Computed values

Within DFT (PBE), hafnium cobalt nickel silicide (HfCoNiSi2) (I-4m2) (+1.5% uniaxial strain along [001]) is found to have an a of 3.715 angstrom, a length of lattice vector c of 9.841 angstrom, a density of 8.616 g/cm³, an average nearest-neighbor distance ⟨dNN⟩ of 2.386 angstrom, a min. Co–1NN distance of 2.264 angstrom and a maximum distance from Co to its first-shell neighbors of 2.264 angstrom.
WVSe2Te2 (P-6m2) (spins ferromagnetic) was studied in rev-vdW-DF2, where its a equals 3.439 angstrom, its length of lattice vector c equals 13.19 angstrom, its density equals 7.967 g/cm³ and its average nearest-neighbor distance ⟨dNN⟩ equals 2.623 angstrom.
hcp Hf (P63/mmc) was studied in DFT (r2SCAN), where its a equals 3.193 angstrom, its length of lattice vector c equals 5.034 angstrom, its density equals 13.34 g/cm³, its average nearest-neighbor distance ⟨dNN⟩ equals 3.120 angstrom, its min. Hf–1NN distance equals 3.120 angstrom and its maximum distance from Hf to its first-shell neighbors equals 3.193 angstrom. In experiments on Hf (P63/mmc), a = 3.2, c = 5.08 Å (hcp, 298 K) and the density is 13.31 g/cm³ (hexagonal, 298 K).
ZrSiC2 (P63mc) (-0.75% uniaxial strain along [0001]) was studied in DFT (r2SCAN), where its a equals 3.313 angstrom, its length of lattice vector c equals 11.17 angstrom, its density equals 4.484 g/cm³, its average nearest-neighbor distance ⟨dNN⟩ equals 1.969 angstrom, its min. C–1NN distance equals 1.884 angstrom and its maximum distance from C to its first-shell neighbors equals 2.116 angstrom.
cesium rubidium cadmium fluoride (CsRbCd2F6) (Fm-3m) (-2% uniaxial strain along [111]) was studied in DFT (PBE), where its a equals 9.048 angstrom, its density equals 4.999 g/cm³, its average nearest-neighbor distance ⟨dNN⟩ equals 2.444 angstrom, its min. F–1NN distance equals 2.262 angstrom, its maximum distance from F to its first-shell neighbors equals 2.262 angstrom and its average Poisson strain equals 0.696 %.
Mn6GaAl intermetallic (Cmmm) (+1.6% biaxial strain in the (001) plane) was studied in DFT (PBEsol), where its a equals 5.356 angstrom, its unit-cell parameter b equals 6.985 angstrom, its length of lattice vector c equals 5.227 angstrom, its density equals 7.241 g/cm³, its average nearest-neighbor distance ⟨dNN⟩ equals 2.559 angstrom and its min. Ga–1NN distance equals 2.558 angstrom.
Within DFT (PBEsol), PdCuNiSn (Pmm2) is found to have an a of 4.363 angstrom, a unit-cell parameter b of 5.430 angstrom, a length of lattice vector c of 4.740 angstrom, a density of 10.27 g/cm³ and an average nearest-neighbor distance ⟨dNN⟩ of 2.655 angstrom.
Ru3RhAl4 intermetallic (Im-3m) was studied in DFT (PBE), where its a equals 6.003 angstrom, its density equals 7.891 g/cm³ and its average nearest-neighbor distance ⟨dNN⟩ equals 2.599 angstrom.
Within DFT (PBEsol), a sheet of Hf3S5Se is found to have an a of 3.617 angstrom, a unit-cell parameter b of 18.78 angstrom, an average nearest-neighbor distance ⟨dNN⟩ of 2.538 angstrom and a geometric thickness (center to center of the outermost atoms) of 3.085 angstrom.
Cr2Nb2C3Si (P3m1) (-0.5% biaxial strain in the (0001) plane) was studied in DFT-LDA, where its a equals 2.991 angstrom, its length of lattice vector c equals 21.86 angstrom, its density equals 6.940 g/cm³, its average nearest-neighbor distance ⟨dNN⟩ equals 2.126 angstrom, its min. Si–1NN distance equals 2.501 angstrom and its maximum distance from Si to its first-shell neighbors equals 3.196 angstrom.
Within DFT (PBEsol), hafnium zirconium oxide (Hf3ZrO8) (P-42m) (-2% uniaxial strain along [001]) is found to have an a of 5.047 angstrom, a length of lattice vector c of 5.053 angstrom, a density of 9.736 g/cm³, an average nearest-neighbor distance ⟨dNN⟩ of 2.056 angstrom, a min. Hf–1NN distance of 2.040 angstrom and a maximum distance from Hf to its first-shell neighbors of 2.063 angstrom.
sodium vanadium iron oxide (NaV3Fe2O8) (R3m) was studied in PBE+U, where its a equals 6.105 angstrom and its length of lattice vector c equals 15.03 angstrom.
palladium nickel silicide (PdNi3Si4) (Pm) (+2.4% uniaxial strain along [001]) was studied in DFT (PBEsol), where its a equals 5.248 angstrom, its unit-cell parameter b equals 3.301 angstrom, its length of lattice vector c equals 5.830 angstrom, its density equals 6.492 g/cm³, its average nearest-neighbor distance ⟨dNN⟩ equals 2.305 angstrom and its min. Pd–1NN distance equals 2.363 angstrom.
Mg4As2O9 (P-3) (at 4 GPa) was studied in DFT (PBE), where its a equals 5.038 angstrom, its length of lattice vector c equals 13.51 angstrom, its density equals 4.374 g/cm³, its average nearest-neighbor distance ⟨dNN⟩ equals 1.885 angstrom, its min. As–1NN distance equals 1.773 angstrom and its maximum distance from As to its first-shell neighbors equals 1.942 angstrom.
A 2D slab of NiO (nickel monoxide) was studied in DFT-LDA, where its a equals 3.638 angstrom, its average nearest-neighbor distance ⟨dNN⟩ equals 1.850 angstrom and its geometric thickness (center to center of the outermost atoms) equals 0.672 angstrom.
Within DFT (r2SCAN), IrCo intermetallic (R-3m) is found to have an a of 2.659 angstrom, a length of lattice vector c of 12.57 angstrom, a density of 16.26 g/cm³ and an average nearest-neighbor distance ⟨dNN⟩ of 2.597 angstrom.
In3Ga3AlSb7 (R3m) (-1% uniaxial strain along [0001]) was studied in DFT (PBE), where its a equals 4.536 angstrom, its length of lattice vector c equals 76.90 angstrom, its density equals 5.210 g/cm³, its average nearest-neighbor distance ⟨dNN⟩ equals 2.722 angstrom, its min. Ga–1NN distance equals 2.676 angstrom and its maximum distance from Ga to its first-shell neighbors equals 2.745 angstrom.
Ti2SiGe (P-6m2) was studied in DFT (PBEsol), where its a equals 3.476 angstrom, its length of lattice vector c equals 6.466 angstrom, its density equals 4.821 g/cm³, its average nearest-neighbor distance ⟨dNN⟩ equals 2.567 angstrom, its min. Ti–1NN distance equals 2.556 angstrom and its maximum distance from Ti to its first-shell neighbors equals 2.599 angstrom.
TaMoS4 (P-6m2) (+2% biaxial strain in the (0001) plane) was studied in PBE+D3(BJ), where its a equals 3.291 angstrom, its length of lattice vector c equals 11.94 angstrom, its density equals 6.006 g/cm³, its average nearest-neighbor distance ⟨dNN⟩ equals 2.448 angstrom, its min. Ta–1NN distance equals 2.464 angstrom and its maximum distance from Ta to its first-shell neighbors equals 2.464 angstrom.
Within DFT (PBE), MgZnSi2N4 (Pc) (+2% biaxial strain in the (001) plane) is found to have an a of 5.155 angstrom, a unit-cell parameter b of 5.398 angstrom, a length of lattice vector c of 8.144 angstrom, a density of 3.817 g/cm³, an average nearest-neighbor distance ⟨dNN⟩ of 1.841 angstrom and a min. Zn–1NN distance of 2.072 angstrom.
Within PBE+D3(BJ), monoclinic indium monoselenide (C2/m) is found to have an a of 11.89 angstrom, a unit-cell parameter b of 4.140 angstrom, a length of lattice vector c of 4.504 angstrom, a density of 6.210 g/cm³, an average nearest-neighbor distance ⟨dNN⟩ of 2.689 angstrom and a lattice parameter β (conventional cell) of 110.8 degrees. Measurements on InSe (phase not stated) find a density of 5.55 g/cm³.
Mn2Co4GeSb (R-3m) (-1% biaxial strain in the (0001) plane) was studied in DFT-LDA, where its a equals 4.008 angstrom, its length of lattice vector c equals 20.08 angstrom, its density equals 9.629 g/cm³, its average nearest-neighbor distance ⟨dNN⟩ equals 2.413 angstrom, its min. Ge–1NN distance equals 2.404 angstrom and its maximum distance from Ge to its first-shell neighbors equals 2.441 angstrom.
scandium tantalum oxide (Sc3TaO7) (C222_1) was studied in DFT (PBEsol), where its a equals 7.205 angstrom, its unit-cell parameter b equals 9.990 angstrom, its length of lattice vector c equals 7.065 angstrom, its density equals 5.588 g/cm³ and its average nearest-neighbor distance ⟨dNN⟩ equals 2.015 angstrom.
Within DFT-LDA, WC-type NbN (P-6m2) (+0.5% uniaxial strain along [0001]) is found to have an a of 2.917 angstrom, a length of lattice vector c of 2.854 angstrom, a density of 8.444 g/cm³, an average nearest-neighbor distance ⟨dNN⟩ of 2.207 angstrom, a min. Nb–1NN distance of 2.207 angstrom and a maximum distance from Nb to its first-shell neighbors of 2.207 angstrom. When unstrained NbN (WC type, P-6m2) is measured, a = 2.95, c = 2.772 Å (N-deficient, NbN0.80-NbN0.90). When unstrained NbN (hexagonal) is measured, the density is 8.43 g/cm³.
Hg6Si2O7 (C2/m) (+1% biaxial strain in the (010) plane) was studied in DFT (PBEsol), where its a equals 11.96 angstrom, its unit-cell parameter b equals 7.449 angstrom, its length of lattice vector c equals 6.087 angstrom, its density equals 9.009 g/cm³, its average nearest-neighbor distance ⟨dNN⟩ equals 1.857 angstrom and its min. Hg–1NN distance equals 2.173 angstrom. Experiment gives Hg6Si2O7 (C2/m) a = 11.755, b = 7.678, c = 5.991 Å (single crystal, single-crystal X-ray diffraction, on the paper's own axes). Experiment gives unstrained Hg6Si2O7 (edgarbaileyite, C2/m) a density of 9.4 g/cm³ (directly measured).
Within DFT (PBE), ScPO4 (I-4) is found to have an a of 5.722 angstrom, a length of lattice vector c of 8.094 angstrom, a density of 1.754 g/cm³, an average nearest-neighbor distance ⟨dNN⟩ of 1.614 angstrom, a min. O–1NN distance of 1.544 angstrom and a maximum distance from O to its first-shell neighbors of 1.544 angstrom. In experiments on ScPO4 (tetragonal, I41/amd), the density is 3.7 g/cm³.
Sn2ZrSiGe4 (Pm) was studied in DFT (r2SCAN), where its a equals 7.078 angstrom, its unit-cell parameter b equals 4.196 angstrom, its length of lattice vector c equals 7.330 angstrom, its density equals 4.938 g/cm³ and its average nearest-neighbor distance ⟨dNN⟩ equals 2.547 angstrom.
VSe2 (vanadium diselenide) (P-3m1) (+2.25% biaxial strain in the (0001) plane) was studied in PBE+D3(BJ), where its a equals 3.367 angstrom, its length of lattice vector c equals 5.865 angstrom, its density equals 6.024 g/cm³, its average nearest-neighbor distance ⟨dNN⟩ equals 2.483 angstrom, its min. Se–1NN distance equals 2.483 angstrom and its maximum distance from Se to its first-shell neighbors equals 2.483 angstrom. Experimentally, unstrained VSe2 (P-3m1) has a = 3.361, c = 6.101 Å (X-ray diffraction).
Na6PBi (R-3m) (+3.6% biaxial strain in the (0001) plane) was studied in DFT (PBEsol), where its a equals 5.343 angstrom, its length of lattice vector c equals 25.09 angstrom, its density equals 3.035 g/cm³, its average nearest-neighbor distance ⟨dNN⟩ equals 3.059 angstrom, its min. Na–1NN distance equals 2.837 angstrom and its maximum distance from Na to its first-shell neighbors equals 3.870 angstrom.
HfNiGe2Si2 (F222) (at 1.5 GPa) was studied in DFT (PBE), where its a equals 4.994 angstrom, its unit-cell parameter b equals 8.138 angstrom, its length of lattice vector c equals 9.161 angstrom, its density equals 7.825 g/cm³, its average nearest-neighbor distance ⟨dNN⟩ equals 2.677 angstrom and its min. Ge–1NN distance equals 2.691 angstrom.
Within rev-vdW-DF2, Nb2W2Se5Te3 (P3m1) (+0.5% biaxial strain in the (0001) plane) is found to have an a of 3.479 angstrom, a length of lattice vector c of 26.53 angstrom, a density of 7.948 g/cm³, an average nearest-neighbor distance ⟨dNN⟩ of 2.630 angstrom, a min. W–1NN distance of 2.567 angstrom and a maximum distance from W to its first-shell neighbors of 2.741 angstrom.
4H-silicon carbide (P6_3mc) was studied in DFT (PBE), where its a equals 3.094 angstrom, its length of lattice vector c equals 10.13 angstrom, its density equals 3.172 g/cm³, its average nearest-neighbor distance ⟨dNN⟩ equals 1.894 angstrom, its min. C–1NN distance equals 1.893 angstrom and its maximum distance from C to its first-shell neighbors equals 1.905 angstrom. Measurements on it find a = 3.081, c = 10.085 Å (4H) and a density of 3.2 g/cm³ (4H).